At the DFT-r2SCAN level, Sn2PbGe2STe4 [P1, No. 1] shows a median energy of optical transitions of 2.109 eV and an energy relative to the composition-weighted average of Sn2Ge3STe4 and Sn2Pb3STe4 in their Cm forms of -1.976 meV/atom.
At the vdW-DF-cx level, the (11-20) NiAgBi2 surface [P-3m1, No. 164] (t_film = 12.9 Å) shows an E_vac − EF of 4.43 eV.
According to DFT-HSE06, a neutral nitrogen monovacancy (site 2 of 4) in Sc5In3N8 [P2/m, No. 10] (32-site supercell) has a computed maximum gap around the Fermi energy of 1.295 eV and a computed energy of the lowest unoccupied state relative to the highest occupied state of 0.000 eV.
At the DFT-PBEsol level, RuOsTe2Se2 [C2, No. 5] shows an energy relative to the composition-weighted average of OsTeSe and RuTeSe in their P2/m forms of -0.761 meV/atom.
At the Stillinger-Weber (force field) level, Cd6S5Se [C222, No. 21] shows a V/N of 25.3 Å^3/atom.
According to DFT-PBEsol, Au substituting for Mg (site 2 of 5) in Mg15Mn [P-6m2] (1 in 30) has an electronic DOS in a window of about ±0.4 eV centered on the Fermi energy of 0.465 states/eV per atom, a spin polarisation in the vicinity of the Fermi level of -18.08 % and a highest spin magnetic moment among all atomic sites of 3.837 μ_B.
At the HSEsol level, the (11-20) surface of CaMgAu2 [R-3m] (11.6 Å film) shows an E_vac − EF of 3.59 eV.
According to DFT-PBEsol, the (100) surface of PdNiAu6 [I4/mmm] (4.0 Å film) has an E_vac − EF of 5.46 eV.
According to DFT-HSE06, Ti7NbMo2Ni2 [I4mm, No. 107] has a heat of formation of -0.06 eV per atom.
At the r2SCAN+SOC level, the (010) SrAgAl2Si surface [Imm2, No. 44] (t_film = 6.6 Å) shows an E_vac − EF of 3.70 eV.
At the DFT-HSE06 level, Nb3MoAs6 [Cm] (remark: doubtful: it includes the strain energy of another functional's geometry) shows a heat of formation of -0.50 eV per atom.
According to HISS+SOC, the (010) Mg2CdHgSe4 surface [Cm, No. 8] (t_film = 4.3 Å) has a computed energy gap of 3.36 eV.
As measured, Na3AuO2 (P42/mnm) has a volume of 17.97 Å³/atom (diffraction). At the DFT-r2SCAN level, Na3AuO2 [P42/mnm, No. 136] shows a V/N of 17.7 Å^3/atom.
According to DFT-r2SCAN, Sn substituting for Al in Nb4AlC3 [P63/mmc] (12.5% Sn) has an electronic DOS in a window of about ±0.4 eV centered on the Fermi energy of 0.319 states/eV per atom.
According to DFT-PBEsol, the (100) surface of Zr5MnSb2 [I4/mcm] (11.0 Å film) has an electronic DOS in a window of about ±0.2 eV centered on the Fermi energy of 0.950 states/eV per atom, a spin polarisation in the vicinity of the Fermi level of 2.56 % and a highest spin magnetic moment among all atomic sites of 0.659 μ_B.
According to BLYP+U+SOC, a (100)-oriented film of LaCoNiAs2 (t ≈ 8 Å, outermost La atoms replaced with Ce) has an electronic DOS in a window of about ±0.2 eV centered on the Fermi energy of 1.371 states/eV per atom, a highest spin magnetic moment among all atomic sites of 0.632 μ_B and a maximum absolute site-resolved orbital moment m_orb of 0.572 μ_B.
According to r2SCAN+rVV10, phosphorus at the nitrogen position in TiWN [I41md, No. 109] (1/10 substitution) has a substitutional energy of 3.72 eV.
At the DFT-PBEsol level, Cs3Au2Br [P4/mmm, No. 123] shows a V/N of 36.7 Å^3/atom.
According to vdW-DF, the (100) YTaAl surface [P4/nmm, No. 129] (t_film = 4.1 Å) has a computed energy gap of 0.00 eV.
According to DFT-r2SCAN, a two-dimensional (2D) nanosheet of Ca2PbBr6 has an ionization energy of 7.36 eV.
At the DFT-PBEsol level, the (10-11) Sr2P surface [R-3m, No. 166] (t_film = 11.2 Å) shows an E_vac − EF of 2.32 eV.
According to SOGGA, a neutral niobium monovacancy (site 1 of 2) in TaNb5Ir2 [P-4m2, No. 115] (32-site supercell) has an electronic DOS in a window of about ±0.4 eV centered on the Fermi energy of 0.756 states/eV per atom.
At the N12-SX level, the (100) Ca2MgSbBi surface [Cmc21, No. 36] (t_film = 9.4 Å) (remark: doubtful: it includes the strain energy of another functional's geometry) shows a specific surface energy of 0.80 J/m².
At the DFT-PBEsol level, the (110) CaTi2WO8 surface [C2/m, No. 12] (t_film = 14.1 Å) shows a computed smallest direct gap of 2.283 eV.